pyrite-type CuS2, neutral V_Cu, 24-site supercell by DFT-PBEsol → density of states within about 0.4 eV of the Fermi level 0.510 states/eV per atom
β-Si3N4 (P63/m, #176), S_N (site 1 of 2), 1 out of 16 by SevenNet-0+D3(BJ) (machine-learned potential) → substitution energy 3.29 eV
KYCdN2 (P-4m2, #115) by DFT-r2SCAN → shear modulus (Hill average) 20.54 GPa, Young's modulus (Hill average) 53.30 GPa, elastic constant C11 104.2 GPa, elastic constant C12 59.58 GPa, elastic constant C13 10.48 GPa, elastic constant C33 60.41 GPa
MgSiO3 perovskite(001) surface, 7.1 Å thick film by HSE06@PBE → ionization potential 8.02 eV
GeCrTe3 (R-3, #148) by DFT (LDA) → largest spin moment on one atom 2.832 μB [observed: ordered moment 3 μB (layered van der Waals crystal, ferromagnetic, single crystal, for Cr, 10 K, magnetization)]
MoSSe (P-3m1, #164), 2D form, N = 4 layers by PBE+D3(BJ) → cleavage energy 0.53 J/m²
ordered Mg0.8Zn0.2O(100) surface (C2/m, #12), 12.9 Å thick film by r2SCAN+rVV10 → calculated band gap 0.55 eV
chalcopyrite CuGaS2(110) surface, 5.6 Å thick film by DFT-PBEsol → surface energy 0.52 J/m²
CrTe, (10-10)-oriented film, around 10 Å in thickness by DFT-PBEsol → lattice constant a 4.057 Å, lattice constant b 6.040 Å, mean distance to the nearest neighbour 2.772 Å, height between the outermost atoms 9.410 Å
ScZnSi (P-6m2, #187), neutral H_i, 36-site supercell by DFT-r2SCAN → largest shift of a host atom 0.359 Å
C15 HfW2 (Fd-3m), neutral W vacancy, 24-atom cell by DFT-PBEsol → density of states within about 0.4 eV of the Fermi level 0.688 states/eV per atom
CoAl3 (P4/mmm) by DFT-PBEsol → density of states within about 0.4 eV of the Fermi level 0.475 states/eV per atom
InGa3O6 (Cm), neutral Ga vacancy (site 3 of 3), 30-atom cell, from the pure elements by MACE-MPA-0 (machine-learned potential) → defect formation energy 9.45 eV
Ti3ZrCrN5 (Cm, #8) by DFT-PBEsol → density 6.103 g/cm³, mean distance to the nearest neighbour 2.055 Å, lattice constant a 9.504 Å, lattice constant b 4.296 Å, lattice constant c 6.719 Å, β of the conventional cell 134.9 °
Cd2MgZn7Te10 (Pm) by DFT-PBEsol → volume 29.7 Å³ per atom
BaSrZrTiO6 (F-43m, #216) by DFT-PBE → mean electron mass 0.63 electron masses
In2Ga2P3As (Cmm2) by GFN1-xTB (tight binding) → elastic Debye temperature 284.8 K
FeB-type HfSi(100) surface (Pnma, #62), 10.3 Å thick film by DFT-PBE → density of states within about 0.2 eV of the Fermi level 0.510 states/eV per atom
WMoS2Te2 (P3m1, #156), substitutional vanadium on the W site, 1 out of 4 by r2SCAN+SOC (remark: doubtful: it includes the strain energy of another functional's geometry) → substitution energy -0.73 eV
Ru4GeSi3 (R3), B substituting for Si, 1 in 12 by DFT-PBEsol → calculated gap between filled and empty levels 0.000 eV
MoOS (F-43m, #216) by DFT-HSE06 → calculated band gap 1.87 eV
Sb2Se2Te (R-3m, #166), 2D form, 1 monolayer by PBE+D3(BJ) → cleavage energy 0.43 J/m²
B2NP (R3m), (11-20) surface, 8.7 Å film by DFT-PBE → electron affinity 4.58 eV
In3AlGaN2Sb3(010) surface (Cm, #8), 6.0 Å thick film by DFT-PBE → calculated band gap 0.25 eV